Simulation summary

Within PET-OMat-S (machine-learned potential), Al3N2P (space group Imm2) is found to have an atomic volume of 13.3 Å3/atom.
Be1 S1 Se4 Zn4 (space group R3m, no. 160) was studied in MACE-MPA-0 (machine-learned potential), where its atomic volume equals 21.8 Å3/atom.
Al1 Ga3 In1 N5 (space group R3m, no. 160) ((0001) biaxial strain, ε = +0.8%) was studied in HSE06, where its atomic volume equals 12.1 Å3/atom.
Within HSE06+D3(BJ), Pt2 S2 Se1 Sn1 Te3 (space group Cm, no. 8) (remark: doubtful: it relaxed to a cell whose proportions differ from the given one's by over 8%) is found to have an atomic volume of 22.1 Å3/atom.
Within SevenNet-l3i5 (machine-learned potential), K1 Ni2 Se2 (space group I4/mmm, no. 139) (P = 12 GPa) is found to have an atomic volume of 16.5 Å3/atom. As measured, K1 Ni2 Se2 (I4/mmm) at ambient pressure has a volume of 20.49 Å³/atom (300 K, diffraction).
C1 Si3 (space group P-6m2, no. 187) was studied in r²SCAN+SOC, where its atomic volume equals 14.8 Å3/atom.
Zr4Ta4Si3Ge (space group I4mm) was studied in PET-OMat-S (machine-learned potential), where its atomic volume equals 18.4 Å3/atom.
Ag2 Cu1 Ta1 Te4 (space group P-42m, no. 111) (P = 1.5 GPa) was studied in HSE06, where its atomic volume equals 29.8 Å3/atom.